DFT results

| Formula | Space group | System | Method | Remark | Result | expt. |
|---|---|---|---|---|---|---|
| MnGeSe4 | C2/m | constrained to the MnGeS4 lattice | rVV10 | - | K0 87 GPa | - |
| Mg3PbH2 | Cmcm | - | HISS | - | cell volume per atom 16.0 Å³/atom | - |
| ErB2C | Pmma | - | PET-OMat-S (machine-learned potential) | - | modulus of rigidity (Hill average) 127.1 GPa; isotropic Young's modulus in the Voigt–Reuss–Hill (VRH) scheme 303.6 GPa; Poisson's ratio (Voigt–Reuss–Hill average) 0.194; isotropic aggregate VP 6.618 km/s; S-wave velocity of the polycrystalline material 4.077 km/s; elastic-constant Debye temperature TD 603.9 K | - |
| Mg6SnAl | P4/mmm | - | r2SCAN+D3(BJ) | - | near-Fermi-level density of states (DOS, window half-width ≈ 0.2 eV) 0.394 states/eV per atom | - |
| In3Al3P2Sb3As | P1 | - | MACE-MPA-0 (machine-learned potential) | - | lowest zone-center optical phonon frequency (negative if imaginary) 51.79 1/cm | - |
| CsNiRhCl6 | P-31m | +1.5% shear strain between [11-20] and [1-100] | HSE06 | - | calculated bandgap 0.00 eV | - |
| Zr4Ti4Ag3Hg | I4mm | - | SevenNet-l3i5 (machine-learned potential) | - | modulus of rigidity (Hill average) 29.94 GPa; isotropic Young's modulus in the Voigt–Reuss–Hill (VRH) scheme 81.86 GPa; C11 144.5 GPa; C12 69.19 GPa; C13 87.82 GPa; C33 148.6 GPa | - |
| CO2 | R-3c | 1 GPa | RS-DDH | - | calculated direct band gap 11.65 eV | - |
| Pb2CaB2Se6 | C2/m | - | HSE06 | - | CBM effective mass 0.31 m_e | - |
| HfTiS4 | I-4 | - | PBEsol | - | hole effective mass mh* harmonically averaged over directions 1.946 m_e; modulus of rigidity (Hill average) 7.63 GPa; isotropic Young's modulus in the Voigt–Reuss–Hill (VRH) scheme 18.89 GPa; C11 20.10 GPa; C12 1.50 GPa | - |
| CsBr3 | R-3m | - | HSE06 | - | calculated bandgap 3.39 eV | - |
| GdKS2 | R-3m | - | r2SCAN | - | formation energy from the elements -2.15 eV atom⁻¹ | - |
| RuAl2 | I4/mmm | +0.75% (100) biaxial strain | AM05 | - | cell volume per atom 13.8 Å³/atom | - |
| WN | P63/mmc | - | r2SCAN | - | cell volume per atom 10.1 Å³/atom | WN (P-6m2): volume = 10.23 Å³/atom (diffraction) |
| M'-LuTaO4 | P2/c | - | PBE0 | - | calculated bandgap 6.44 eV | - |
| MoCo2Pt | I4/mmm | constrained to the MoCo2Ni lattice | PBEsol | - | near-Fermi-level density of states (DOS, window half-width ≈ 0.2 eV) 1.089 states/eV per atom; mean Fermi velocity ⟨vF⟩ 2.670 10⁵ m/s; near-EF spin polarization -9.26 %; largest local spin magnetic moment μ_spin 0.314 Bohr magnetons | - |
| Fe2PtAl3 | P4/mmm | - | LAK | - | near-Fermi-level density of states (DOS, window half-width ≈ 0.2 eV) 0.653 states/eV per atom; near-EF spin polarization -46.08 %; largest local spin magnetic moment μ_spin 2.124 Bohr magnetons | - |
| Ba2CN2Cl2 | C2/m | on the lattice of Eu2CN2Cl2 | HSE06+BSE | - | Eb (lowest direct exciton) 1.081 eV; n at 589 nm including e–h interaction 2.018 | - |
| C8H14O4 | P1 | at 2 GPa | rVV10 | - | calculated bandgap 4.93 eV | - |
| PdNiGe2 | P21/m | 6 GPa | r2SCAN | - | cell parameter a 5.487 Å; b lattice parameter 3.469 Å; c lattice constant 5.966 Å; density 9.077 g/cc; mean nearest-neighbour distance 2.370 Å | - |
| CrPt4Au3 | I4/mmm | constrained to the CrPt4Cu3 lattice | PBEsol | - | total magnetic moment per atom 0.32 Bohr magnetons per atom | - |
| CoPt | P-3m1 | - | PET-OMat-S (machine-learned potential) | - | K0 212 GPa | - |
| Zr6In2N | P4/mmm | -0.5% uniaxial strain along [110] | PBEsol | - | near-Fermi-level density of states (DOS, window half-width ≈ 0.2 eV) 0.994 states/eV per atom; E_strain 0.209 meV/atom; axial stress under uniaxial loading (tensile positive) -0.569 GPa | - |
| Sn2TiGe3Se12 | P1 | - | r2SCAN | doubtful | CBM effective mass 2.28 m_e | - |